Calculated properties

tetragonal Ba4Mg3 [I4/mmm, #139], barium-site lanthanum (La(Ba)) (4-fold site), 1 in every 20 substituted / SG4 (remark: doubtful: it includes the strain energy of another functional's geometry) / substitution energy 0.5 eV
monoclinic TiMo3S4Se2Te2 [Cm, #8] / r2SCAN+D3(BJ) / calculated band gap 0.0 eV
La3Ir7Pt2 [C2/m] / HSE / density of states within about 0.4 eV of the Fermi level 0.574 states/eV per atom
eta-TiNi3 / r²SCAN / volume 11 Å³ per atom [measured: volume 11.67 Å³/atom (diffraction)]
rhombohedral ZrNb3C3 [R3m, #160] / MACE-MPA-0 (machine-learned potential) / volume 13 Å³ per atom
rhombohedral MgCd6Se6Te [R3m, #160], neutral vacant cadmium site (Va(Cd)) (site 5 of 6), 42-atom cell, μi = μi(pure element) / LDA (remark: doubtful: it includes the strain energy of another functional's geometry) / defect formation energy 3.6 eV
LaY3As4 [Cmmm], neutral Y-on-La antisite, 32-atom cell / r²SCAN / density of states within about 0.4 eV of the Fermi level 0.081 states/eV per atom
tetragonal Ni2ZrGe2 [I4/mmm, #139], (100) slab, film 5.7 angstroms in thickness / r²SCAN / density of states within about 0.2 eV of the Fermi level 0.704 states/eV per atom
Cs2NaVI6 [P-3m1], neutral I vacancy, 30-atom cell / HSE / net spin moment of the cell 7 μB / largest spin moment on one atom 2.713 μB
monoclinic Ca3Cu7Zn2 [C2/m, #12] / LDA / density of states within about 0.4 eV of the Fermi level 0.469 states/eV per atom
monoclinic TaSiC2 [Cm, #8], carbon-site germanium (Ge(C)) (site 5 of 8), 1 in every 24 substituted / PET-OMAD-S (machine-learned potential) / substitution energy 2.8 eV
rhombohedral Bi2S2Te [R-3m, #166] / rVV10 (remark: doubtful) / mean electron mass 0.15 electron masses
tetragonal W5RuIr4 [P4/mmm, #123], (101) slab, film 10.9 angstroms in thickness / r2SCAN+D3(BJ)-ATM+SOC (remark: doubtful: it includes the strain energy of another functional's geometry) / surface energy 3.7 J/m²
orthorhombic Sr2Au3AgAl4 [C222, #21], aluminum-site cadmium (Cd(Al)) (site 3 of 3), 1 in every 12 substituted / PET-OMAD-S (machine-learned potential) / substitution energy 0.4 eV
tetragonal Li2CaZrAs4 [P4mm, #99] / SCAN / density of states within about 0.4 eV of the Fermi level 0.247 states/eV per atom
Mg3CdZn2O6 [Pmm2], Cu substituting for Zn (site 1 of 2), 1 in 8 / r²SCAN / substitution energy 2.6 eV